DFT results

- beta-BeO: HSE06 calculated Eg (direct) 9.23 eV, mass per unit volume 2.94 g/cm3 [lab value: density 2.69 g/cm³ (β, tetragonal, theoretical density, high-temperature phase); BeO (wurtzite, P63mc): band gap 10.6 eV]
- Be3SiB2 [P-4m2, #115]: r²SCAN mass per unit volume 2.48 g/cm3, energy relative to competing phases 14 meV/atom, energy of cohesion 4.78 eV atom⁻¹
- LuFe4P2 [P42/mnm, #136]: r²SCAN maximum local magnetic moment 2.65 Bohr magnetons, saturation magnetisation μ_0M_s 1.26 T, magnitude of the spin polarisation P at the Fermi energy 59 %, energy change from FM to the most stable non-FM ordering 42 meV per magnetic atom
- TaNbO2N2 [P21, #4]: r2SCANh E_form -2.1 eV atom⁻¹
- SrBePH [P4/nmm]: G0W0 with the Bethe-Salpeter equation (from r2SCAN) calculated optical bandgap at the G0W0/BSE level 2.09 eV, lowest direct exciton energy (G0W0+BSE) 2.09 eV, calculated excitonic binding energy entering the optical bandgap 0.16 eV
- NaHgP [P63/mmc, #194]: HSE06 net magnetization 0.0 μ_B/atom
- RbAuF4 [P4/mbm, #127]: r²SCAN net magnetization 0.0 μ_B/atom
- RbTaSe3 [R3m]: mBJ calculated offset of the smallest direct gap above Eg from the modified Becke–Johnson (mBJ) potential 0.15 eV
- SrLaNi2O4 [I4/mmm]: r²SCAN (remark: the magnetic order is undecided) net magnetization 0.0 μ_B/atom
- Tl3Bi2Mn2Cl13 [Cm, #8]: r²SCAN net magnetization 0.0 μ_B/atom
- ScCrSi [P4/nmm, #129]: r²SCAN net magnetization 0.0 μ_B/atom
- BeMnCl4 [I-4, #82], element: Mn: PBEsol+U+V average Hubbard interaction ⟨U⟩ by the linear-response (LR) method 4.98 eV, average intersite interaction V with the ligands from linear-response theory 0.12 eV, d character of the VBM (PBEsol+U+V) 8 %